Computed values

[HSE06] ThSiC2 [P2_1/c]: theoretical lowest direct bandgap = 1.93 eV, bandgap calculated with spin–orbit coupling (SOC) = 1.64 eV
[r2SCAN] LuMnVO4(110) surface [P4_122] (remark: on (110), next to Mn and O): r2SCAN dissociative adsorption energy of H2 (adjacent fragments) = 0.12 eV
[r2SCAN] γ-AlO(OH) [Cmc2_1]: shear modulus = 76 GPa, Young modulus = 185 GPa; vs expt.: AlO(OH) (Pmn21): shear modulus = 145.2 GPa (single crystal, Brillouin scattering)
[rev-vdW-DF2] α-HfNBr: magnetization M = 0.00 Bohr magnetons per atom
[the study of adsorption in HSE06 (starting from r²SCAN+rVV10's structures)] ordered MgSn0.5Si0.5As2(100) surface [I-4]: E_ads(O) from HSE06 = -0.50 eV, E_ads(S) from HSE06 = -1.31 eV, HSE06 adsorption energy of O relative to that of S = 0.81 eV
[HSE06] Nd8BiO4(AsO4)7 [P1]: density = 6.10 g/cc, energy relative to competing phases = 47 meV per atom
[r2SCAN] La3Tl [Pm-3m]: theoretical band gap Eg = 0.00 eV; vs expt.: band gap = 0 eV (L1_2, AuCu3 type, a metal, no gap)
[HSE06] Sc2Ga4O9 [C2/m]: theoretical lowest direct bandgap = 4.75 eV, bandgap calculated with spin–orbit coupling (SOC) = 4.75 eV
[r2SCAN] BaSi [Pnma]: theoretical band gap Eg = 0.00 eV
[r²SCAN+rVV10] CsCuHfTe3(010) surface [Cmcm]: electron work function = 1.34 eV
[PBEsol] Cs3Pt2Se4 [C2/c]: E_f = -0.79 eV/atom
[r2SCAN] TaNi13Pd2Al4 [C2/m]: shear modulus = 92 GPa, Young modulus = 240 GPa
[r²SCAN+U] BiFeO4 [Cmmm]: magnetization M = 0.00 Bohr magnetons per atom
[r²SCAN+D3] Hf17Te18 [P4mm]: exfoliation energy = 34.3 meV/Å^2, exfoliation energy without dispersion correction = 8.7 meV/Å^2
[r2SCAN] BaTi15C12O6 [C2/m]: mean atomic volume = 11.7 A^3/atom
[r²SCAN+rVV10] Pb3CdS4 [R-3m]: E_f = -0.68 eV/atom
[r²SCAN+rVV10, against HSE06's band edges] CaSb2O4 [C2/m], N-on-O substitution: energy of the defect's acceptor level (E_VBM = 0) = 1.14 eV, N defect level depth (deepest level) = 1.14 eV
[r²SCAN+rVV10] MoSi2N4 [R3m]: mean atomic volume = 10.3 A^3/atom
[r²SCAN+rVV10] CsCrTe [P4/nmm], (001) surface: E_surf = 0.16 J m⁻²
[LDA] BaYbO2 [R-3m] (remark: the magnetic order is undecided): magnetization M = 0.05 Bohr magnetons per atom
[HSE06] Ti8IrTaO20 [I-4]: theoretical band gap Eg = 1.90 eV
[r2SCAN] Ag2ZnF4 [Fd-3m]: density = 5.59 g/cc, energy relative to competing phases = 77 meV per atom, E_coh = 3.21 eV/atom
[r²SCAN+U] Mn3MoO6 [R-3]: largest atomic magnetic moment = 4.10 μB, magnetization = 0.50 T, energy gain of the FM state over the most stable alternative spin configuration = -7 meV per magnetic atom
[RPA on RPBE's orbitals, for r²SCAN's lowest face] VMnFeSi [F-43m]: γ_RPA = 2.95 J m⁻²
[r²SCAN+U] Mg3VO4 [Cmmm]: shear modulus = 127 GPa, Young modulus = 306 GPa
[HSE06] Ba3SnSi3Se [Cc]: theoretical lowest direct bandgap = 0.99 eV, bandgap calculated with spin–orbit coupling (SOC) = 0.99 eV
[HSE06, as a correction to r²SCAN] NdRhO3 [Cmcm], (130) surface (remark: 4f levels left out): ionization energy I from DFT-HSE06 = 4.04 eV, electron affinity (EA) from the HSE06 hybrid functional = 1.39 eV
[r2SCAN] Hf2Sn [P63/mmc], interstitial O: binding energy (BE) of one additional O atom = 3.33 eV, effective volume of one added oxygen atom = 13.9 Å³, M_tot(host cell + one O atom) − M_tot(host cell) = 0.00 μB
[r2SCAN] Ba6Ge2O [P21/c]: magnetization = 0.00 T
[r2SCAN] Fe3Sn [R-3m], H interstitial: M_tot(host cell + one H atom) − M_tot(host cell) = -0.14 μB, net magnetic moment reduction caused by one added H atom = 0.14 μB
[r2SCAN] TbCuAuAs2 [P3m1]: density = 9.38 g/cc, energy relative to competing phases = 117 meV per atom, DOS(EF) = 0.38 per eV per atom
[r2SCAN] Y4GaSe3 [Pm-3m]: incompressibility = 77 GPa